Simulation summary

[PET-OMAD-S (machine-learned potential)] Cu₆AlSn (space group Pmm2, #25), neutral Al vacancy (V_{Al}), relative to the pure elements, supercell of 32 atoms: formation energy = 2.2 eV
[LDA] WPCl, neutral antisite P on the Cl sublattice (P_{Cl}) in a sheet, 36-atom simulation cell: calculated HOMO-LUMO gap = 0.000 eV
[PBE] Li₄PbSe₂I₂ (space group P4/mmm, #123), substitutional Te impurity at the I site (Te_{I}) (8-fold site), on 1 of 8 sublattice sites (remark: doubtful): total spin moment per cell = 0.930 Bohr magnetons
[WC] Ti3Zr2N5 (space group C2/m) (remark: doubtful: the k-mesh, or the interpolation on it, may be too coarse): electronic density of states near the Fermi level (within about 0.4 eV) = 0.405 states/eV per atom
[PBEsol+D3] MgZnO₂ (space group R3̄m, #166) (remark: doubtful: it includes the strain energy of another functional's geometry): heat of formation = -2.2 eV per atom
[HSE06@PBE] MoWS4 (space group P-6m2), neutral W-on-Mo antisite, 24-atom cell: calculated largest energy gap near the Fermi level = 1.320 eV, calculated HOMO-LUMO gap = 1.320 eV [observed: undoped MoWS4 (alloy, P63/mmc): band gap 1.4 eV (photoluminescence at ambient conditions)]
[LDA] rutile MgF2 (space group P42/mnm): calculated E_g = 6.6 eV [observed: band gap 12.0 eV]
[PBE] fcc Pt: lattice constant a = 3.970 Å, ρ_calc = 20.71 g/cm³, mean distance to the closest neighbouring atom = 2.807 Å, average nearest-neighbor distance around Pt (CN = 12) = 2.807 Å [observed: a = 3.92 Å (fcc), density 21.45 g/cm³ (native platinum)]
[PBE+rVV10L] SnO₂ (space group P3̄m1, #164), 2D sheet, 1 monolayer (remark: doubtful: it includes the strain energy of another functional's geometry): heat of formation = -1.6 eV per atom
[PBE] hexagonal Y₂O₃ (space group P3̄m1, #164), (0001)-oriented surface, 5.9-Å-thick slab: specific surface energy = 0.7 J/m^2 [observed: Y2O3 (cubic, Ia-3): mean surface energy 1.66 J/m² (surface enthalpy)]
[HSEsol] SnSe₂, 2D sheet: electron affinity (EA) = 5.2 eV
[MACE-MPA-0 (machine-learned potential)] MnAs (space group Pnma): volume per atom = 15 Å³/atom
[r2SCAN+SOC] TiMoN2 (space group P-3m1): calculated E_g = 0.0 eV
[PBE+D3(BJ)] Mo₄S₄SeTe₃ (space group P3m1, #156), neutral Li interstitial (Liᵢ), relative to the pure elements, supercell of 36 atoms: formation energy = -1.5 eV
[PBE] Heusler LiNi₂Sn, (110)-oriented surface, 6.4-Å-thick slab: mean distance to the closest neighbouring atom = 2.484 Å, vertical distance between the film's topmost and bottommost nuclei = 4.622 Å, minimum interatomic distance = 2.317 Å
[PBE] Ba₂TiSnO₆ (space group Pmm2, #25), substitutional Fe impurity at the Ti site (Fe_{Ti}), on 1 of 4 sublattice sites: calculated largest energy gap near the Fermi level = 0.913 eV, calculated HOMO-LUMO gap = 0.913 eV
[r2SCAN] AgBiO2 (space group R-3m): volume per atom = 18 Å³/atom
[PBE] LiCo₂O₄ (space group P2/m, #10), substitutional Fe impurity at the Co site (Fe_{Co}) (site 2 of 2), with 12.5% iron: lattice constant a = 4.862 Å, unit-cell parameter b = 2.831 Å, unit cell dimension c = 5.161 Å, average bond length at the dopant site (6 nearest neighbors) = 1.880 Å, per-atom volume change ΔV/V_0 = 0.298 %
[PBEsol] BaLa₂Cl₈ (space group C2/m, #12): heat of formation = -2.5 eV per atom
[PBEsol] LaScY₂O₆ (space group Cm, #8): ρ_calc = 5.674 g/cm³, mean distance to the closest neighbouring atom = 2.192 Å, lattice constant a = 13.21 Å, unit-cell parameter b = 3.637 Å, unit cell dimension c = 6.334 Å, cell angle beta (conventional cell) = 118.3 °
[PBE+D3(BJ)] GeSSe (space group P2/m, #10), 2D sheet, 1 monolayer: work function = 5.7 eV
[PBE+D3(BJ)] 1T-TaS₂, 2D sheet, 3L: electronic density of states near the Fermi level (within about 0.2 eV) = 0.479 states/eV per atom
[PET-OMAD-S (machine-learned potential)] Au₂In₃Sn (space group R3m, #160), (112̄0)-oriented surface, 7.0-Å-thick slab: specific surface energy = 0.6 J/m^2
[PBE] Ni₃Al₄ (space group C2/m, #12), (001)-oriented surface, 13.7-Å-thick slab: work function = 4.4 eV
[PBE+D3(BJ)] MoNbS₂Se₂ (space group P6̄m2, #187), neutral Mo vacancy (V_{Mo}), 24-atom simulation cell: electronic density of states near the Fermi level (within about 0.4 eV) = 0.780 states/eV per atom
[r2SCAN] SiGeC2 (space group P-4m2), (100) surface, 4.7 Å film, hydrogen-capped: centre-to-centre vertical distance between the film's highest and lowest atoms other than hydrogen = 3.200 Å, minimum interatomic distance excluding H atoms = 1.872 Å
[r2SCAN] La₂Ni₂In (space group P4/mbm, #127), (100)-oriented surface, 11.3-Å-thick slab: mean distance to the closest neighbouring atom = 2.692 Å, vertical distance between the film's topmost and bottommost nuclei = 10.30 Å, minimum interatomic distance = 2.426 Å
[PBEsol] Al₈AsPSb₆ (space group Amm2, #38): calculated E_g = 0.7 eV
[HSEsol] GeBiSbTe₄ (space group R3m, #160), 2D sheet, 1 monolayer: calculated minimum vertical band gap = 1.268 eV [observed: bulk GeBiSbTe4 (trigonal, R-3m): band gap 0.2 eV]
[PBE+D3] wurtzite AlAs (space group P63mc), neutral As interstitial, 48-atom cell: total spin moment per cell = 0.996 Bohr magnetons, largest local spin magnetic moment μ_spin = 0.293 Bohr magnetons
[PBEsol] CoCu (space group P63/mmc), (10-10) surface, 6.4 Å film: net magnetic moment μ = 0.8 Bohr magnetons per atom
[HSE03] Cu₂O (space group Pn3̄m, #224), (111)-oriented surface, 7.3-Å-thick slab: calculated E_g = 1.7 eV [observed: bulk Cu2O (cubic, Pn-3m): band gap 2.17 eV (298 K)]